Simulation summary

Within LAK, In2GaS3 (Immm) is found to have a computed band-gap energy of 0.0 eV.
In the lab, Al2 Cd1 S4 (I-4) shows an optical gap of 3.94 eV (assuming a direct transition, at 85 K, from optical transmittance and reflectance, on a single crystal). Al2 Cd1 S4 (Fd-3m, cubic) (fixed ZnAl2S4 cell) was studied in HSE06@PBE, where its computed minimum vertical band gap equals 3.537 eV.
cubic perovskite NaTaO3 (biaxially strained by +3% in the (001) plane, cell otherwise fixed) was studied in LDA (remark: doubtful), where its me* equals 0.40 mₑ.
Cd1 Cr1 F4 (I4/mcm, tetragonal) was studied in LDA+U, where its computed band-gap energy equals 1.1 eV.
Cu2 O1 S1 (P21/m, monoclinic) (fixed Fe2OS cell) was studied in GGA-PBEsol, where its computed band-gap energy equals 0.0 eV.
Within WC, C3 Nb1 Ta2 (I4/mmm, tetragonal) is found to have a mean density of states in a window of roughly ±0.2 eV centred on EF of 0.281 states/eV per atom.
Within GW (G0W0@PBE), Se1 Te1 W1 (P-3m1, trigonal) is found to have a computed minimum vertical band gap of 1.525 eV.
Within PBE+D3(BJ), orthorhombic As (pressurized to 2 GPa) is found to have a longest As–neighbour distance in the first coordination sphere of 2.505 Å and a relative volume change of -4.787 %.